First-principles data

## ordered GaSe₀.₅S₀.₅, sheet, strained +3% along both in-plane axes
HSE06@PBE results
calculated E_gap: 2.2 eV

## HfSnO₄ (space group P4̄m2)
PBEsol+U results
calculated E_gap: 1.9 eV

## Ge₃N₄ (space group I4̄3d)
PBE results
calculated E_gap: 1.9 eV

## ZnGeN₂ (space group P3m1)
HSE06 results
calculated E_gap: 0.3 eV
experimental value: ZnGeN2 (Pna21): band gap 3.4 eV (photoluminescence)

## ordered MoS₀.₅Se₁.₅, sheet, +4% uniaxial strain along the shortest lattice vector
RPBE results
calculated E_gap: 1.2 eV

## AlN, uniaxial strain ∥ [112̄0]: +1%
B3PW91 results
calculated E_gap: 6.0 eV
experimental value: unstrained AlN (2H wurtzite, P63mc): band gap 6.3 eV (direct)

## ordered Sn₀.₅Si₀.₅O₂ (space group Cmmm), biaxially strained by -2% in the (001) plane
PBEsol results
calculated E_gap: 2.4 eV

## In₂Ga₅N₇ (space group I4̄m2), biaxially strained by -1.6% in the (001) plane
PBEsol results
calculated E_gap: 0.7 eV

## InAlO₃ (space group Cm), keeping the GaAlO₃ lattice
PBE results
calculated E_gap: 2.0 eV

## YAlO3 (space group I4/mcm)
LAK results
calculated E_gap: 4.4 eV

## Ru4GeSi3 (space group R3), +4.5% uniaxial strain along [0001]
PBEsol results
remark: doubtful: the gap is so narrow that the bands may be crossed or inverted
calculated E_gap: 0.1 eV

## ordered In₀.₅Ga₁.₅O₃ (space group Cm), biaxially strained by +3.6% in the (100) plane
vdW-DF-C09 results
calculated E_gap: 1.2 eV
experimental value: In0.5Ga1.5O3 (alloy): band gap 4.55 eV (film)

## cubic CsPbF3 (space group Pm-3m), -2% biaxial strain in the (001) plane
LDA results
calculated E_gap: 1.9 eV

## TiMn2 (space group P63/mmc), -2.25% biaxial strain in the (0001) plane
PBEsol results
calculated E_gap: 0.0 eV

## CaCdF₂I₂ (space group R3̄m)
PBE results
calculated E_gap: 2.6 eV

## Cs₄SnPBr₃ (space group P6̄m2)
HSE06 results
calculated E_gap: 0.0 eV

## SiP, sheet
LAK results
calculated E_gap: 2.3 eV

## Hg2Cd5S6Te (space group R3m)
PBE+U results
calculated E_gap: 0.0 eV

## cubic perovskite KTaO₃, biaxially strained by -1% in the (001) plane
PBEsol results
calculated E_gap: 2.1 eV
experimental value: unstrained KTaO3 (Pm-3m): band gap 3.55 eV (295 K, spectroscopic ellipsometry)

## 8H-SiC, P63mc configuration 1 prior to optimization
PBEsol results
calculated E_gap: 1.7 eV
experimental value: band gap 2.86 eV (8H, indirect, exciton gap)

## PtIrGeSi (space group Pmn2₁)
PBE results
calculated E_gap: 0.0 eV

## V3MoO6 (space group R3), +1.6% biaxial strain in the (0001) plane
r2SCAN results
remark: doubtful
calculated E_gap: 0.0 eV

## Mo2SeTe3 (space group P3m1), +1% biaxial strain in the (0001) plane, other dimensions held
HSE06 results
calculated E_gap: 0.9 eV

## BaSnO₂ (space group P4mm)
LDA results
calculated E_gap: 0.8 eV